Crystal  Space group  Case  Theory  Remark  Result  lab value
C₄SiTi₆  Cmcm, no. 63  -  r²SCAN  -  V/N 12 Å3/atom  -
La₄O₄S₂Se  Amm2, no. 38  -  HSE  -  calculated Eg 3.2 eV  -
AlBiO₆Te  P312, no. 149  -  GGA-PBEsol  -  magnetic moment 0.0 μB/atom  -
C₃Nb₂Ta₂  R3̄m, no. 166  -  r²SCAN  -  bulk modulus B0 288 GPa  -
Ba11Sr4AgO16  I4/mmm  -  r2SCAN0  -  D_calc 5.90 g/cm^3; ΔE vs. competing phases 85 meV per atom  -
α-bismuth telluride  -  -  r2SCAN+D4  -  exfoliation energy 15.59 meV/Å²  -
CuC₂O₂N₄H  P2₁2₁2₁, no. 19  -  r2SCAN+rVV10  -  magnetic moment 0.0 μB/atom  -
Zr3Ga3Al  Cmcm  (151) surface  r²SCAN  -  surface energy σ 1.6 J/m²  -
Gd₃Rh₂Tl₃  P6̄2m, no. 189  -  r²SCAN  -  D_calc 11.33 g/cm^3; ΔE vs. competing phases -7 meV per atom; cohesive energy per atom 4.23 eV/atom; DOS at the Fermi level 0.61 per eV per atom  -
AlCl₆Mn  C2, no. 5  (112̄) surface  r2SCAN+rVV10  -  surface energy σ 0.2 J/m²  -
LiNbO₆W  R3, no. 146  -  r²SCAN  -  V/N 12 Å3/atom  LiNbO6W (P-421m): volume = 11.29 Å³/atom (diffraction)
Ba₈Nb₄O₂₄Ti₃  P3̄m1, no. 164  carriers: electrons  HSE  or more  HSE06 electron effective mass along the heaviest direction without SOC 50 mₑ  -
Cd₇Cs₈F₄₈In₈Mo  Cm, no. 8  -  r²SCAN  -  bulk modulus B0 33 GPa  -
Al₆LaNd  P6̄m2, no. 187  -  r²SCAN  4f moments left out  magnetic moment 0.0 μB/atom  -
AsSb₃Te₆  P2₁/m, no. 11  -  r²SCAN  -  formation enthalpy -0.1 eV/atom  -
Be₂F₈K₂Pb  R3̄m, no. 166  -  r2SCAN+rVV10  -  magnetic moment 0.0 μB/atom  -
BiInO4  Cmmm  -  HSE  -  formation enthalpy -1.1 eV/atom  -
cubic scandium oxide  -  Zr replacing Sc  the study of a defect in HSE06 (with r2SCAN's lattice and size correction)  -  EA − E_VBM of the defect (HSE06) 5.27 eV; deepest defect level from the nearest band edge (HSE06) 0.62 eV; HSE06 dopant donor ionization energy EC − ED 0.62 eV  -
CuIn₂Sc  I4/mmm, no. 139  (112) surface  r2SCAN+rVV10  -  WF 4.2 eV  -
Fe₇Ni₅  P4/mmm, no. 123  -  r²SCAN  -  elastic shear modulus 57 GPa; modulus of elasticity in tension 156 GPa  -
As₃Ge₃Ti₁₀  P6̄2m, no. 189  -  r2SCAN+rVV10  -  calculated Eg 0.0 eV  -
Pd16ZnSi15  Cm  -  r²SCAN  -  D_calc 7.70 g/cm^3; ΔE vs. competing phases -4 meV per atom; cohesive energy per atom 4.81 eV/atom; DOS at the Fermi level 0.24 per eV per atom  -
GeSiS4  I-4  -  r2SCAN+rVV10  -  hydrogenic acceptor level depth EA − EV 324.5 meV; acceptor Bohr radius 2.9 Å; hydrogenic donor binding energy 222.7 meV; effective Bohr radius of a hydrogenic donor 4.2 Å; static permittivity εs in the screened Coulomb potential of a point charge 7.8  -
Be₁₅O₁₆V  P1, no. 1  -  r²SCAN  -  V/N 7 Å3/atom  -